Simulation summary

* hexagonal VSe (P6₃/mmc), -2% uniaxial deformation along [0001]: PBEsol+DMFT (remark: not the ground state) largest screened d-shell local moment in the paramagnetic phase 2.933 μB, highest instantaneous on-site magnetic moment of the d electrons 3.088 μB
* LaPdIn2Si (Imm2): r²SCAN+SOC formation energy from the elements -0.63 eV atom⁻¹
* tetragonal NaPN₂ (I4̄2d), cell parameters taken from CuPN₂: GAM static dielectric constant 7.7
* rhombohedral Pb₂ScLiO₆ (R3), -0.8% uniaxial deformation along [112̄0]: r²SCAN+rVV10 E_strained − E_unstrained 0.370 meV per atom, uniaxial normal stress (compression negative) -1.196 GPa
* rhombohedral YOH (R3̄m): DFT (PBEsol) static dielectric constant 14.3
* NbMoPt4 (Pmmm): vdW-DF3-opt1 electronic density of states near the Fermi level (within about 0.2 eV) 0.599 states/eV per atom
* orthorhombic GaInMo₂O₈ (Imm2): HSE06 hybrid DFT mean atomic volume 11.2 Å³/atom
* cubic RhVGe (F4̄3m): DFT (PBEsol) (remark: doubtful) static dielectric constant 45.0
* tetragonal SnAlRe (I4mm): r2SCAN meta-GGA formation energy from the elements -0.04 eV atom⁻¹
* hexagonal Sc₂O (P6₃mc): r²SCAN+D3(BJ)-ATM electronic density of states near the Fermi level (within about 0.2 eV) 0.875 states/eV per atom
* rhombohedral ZnTe (R3m): SevenNet-0 (machine-learned potential) mean atomic volume 29.6 Å³/atom; vs lab value: ZnTe (F-43m): volume = 28.22 Å³/atom (diffraction)
* GaAl4N5 (I4/m), at 16 GPa: DFT (PBEsol) mean atomic volume 8.1 Å³/atom
* CoNi2CuAl4 (Pmmm): DFT (PBEsol) incompressibility 167 GPa
* MgCdZn2Te4 (Cm): r2SCAN meta-GGA directional harmonic mean hole mass ⟨1/mh*⟩⁻¹ 0.292 m_e, ω_max(Γ) of the simulation cell 260.9 cm-1
* monoclinic CdMgSi₂Sb₂As₂ (C2): mBEEF mean atomic volume 26.7 Å³/atom
* monoclinic NbTa₂CN₂ (Cm): PET-MAD-S 1.6 (machine-learned potential) lowest ω_opt(Γ) (< 0 if imaginary) 144.2 cm-1
* Sr3V2O8 (R-3m): r²SCAN+D3(BJ)-ATM formation energy from the elements -3.16 eV atom⁻¹
* tetragonal Rh₂W₅Ta (P4̄m2): r²SCAN+SOC electronic density of states near the Fermi level (within about 0.2 eV) 0.987 states/eV per atom
* triclinic Al₂GaIn₅O₁₂ (P1), biaxial ε∥ = +2%, (100) plane: r2SCAN meta-GGA theoretical minimum vertical band gap 2.485 eV
* TiO₂-II (Pbcn), +2.4% uniaxial deformation along [010]: r²SCAN+D3(BJ)-ATM E_strained − E_unstrained 3.946 meV per atom, uniaxial normal stress (compression negative) 5.126 GPa
* tetragonal Au₂ZnPt (I4/mmm): DFT (PBEsol) (remark: doubtful: the cell and its end members may not have kept one structure) ΔH_mix relative to PtAu₃ (P4/mmm) and PtZn₃ (P4/mmm) -150.0 meV per atom
* hexagonal Al₃RhIr₂Mg₃ (P6̄2m): HSE12s+SOC mean atomic volume 15.3 Å³/atom
* trigonal ZnCdSeTe (P3m1): r2SCAN meta-GGA formation energy from the elements -0.63 eV atom⁻¹
* monoclinic W₂Mo₂Se₃S₅ (Cm): PET-OMAD-S+D3(BJ) (machine-learned potential) ω_max(Γ) of the simulation cell 437.9 cm-1, ΔH_mix relative to MoWSe₄ (P6̄m2) and MoWS₄ (P6̄m2) -3.532 meV per atom
* cubic ZnMg₃O₄ (Pm3̄m), -4.5% uniaxial deformation along [111]: MACE-MPA-0 (machine-learned potential) E_strained − E_unstrained 17.64 meV per atom, uniaxial normal stress (compression negative) -12.52 GPa
* tetragonal AlGa₂PAs₂ (I4̄m2): DFT (PBEsol) directional harmonic mean hole mass ⟨1/mh*⟩⁻¹ 0.171 m_e
* tetragonal Al₅In₂Sb₇ (I4̄m2): PET-OMat-S+D3(BJ) (machine-learned potential) incompressibility 50 GPa
* B19 IrMo, biaxial ε∥ = +1%, (001) plane: HSE06 hybrid DFT (remark: without LO-TO splitting) highest optical phonon frequency at Γ 223 cm-1
* monoclinic ZrHfPbCaO₆ (Cm): SevenNet-l3i5 (machine-learned potential) mean atomic volume 13.9 Å³/atom
* rhombohedral AuSr₂As (R3m): LDA (VWN) (remark: doubtful: the gap is so narrow that the bands may be inverted) me* 0.39 m_e
* trigonal AlSi₂HS (P3m1): rev-vdW-DF2 theoretical E_gap 1.19 eV
* half-Heusler PtTiGe (F4̄3m), biaxial ε∥ = +3%, (110) plane: r2SCAN meta-GGA lowest ω_opt(Γ) (< 0 if imaginary) 176.0 cm-1, average ε∞ 18.36, zero-frequency electronic refractive index (directional average) 4.285